DFT results

BaVS3 (P63/mmc) was studied in DFT-PBEsol, where its a equals 6.607 Å, its c equals 5.595 Å, its density equals 4.467 g cm⁻³, its mean distance to the closest neighbouring atom equals 2.547 Å, its minimum first-shell distance around S equals 2.358 Å and its d_max from S to its first coordination shell equals 2.358 Å. Experiment gives it a = 6.728, c = 5.626 Å (diffraction) and a density of 4.28 g/cm³ (hexagonal, X-ray diffraction).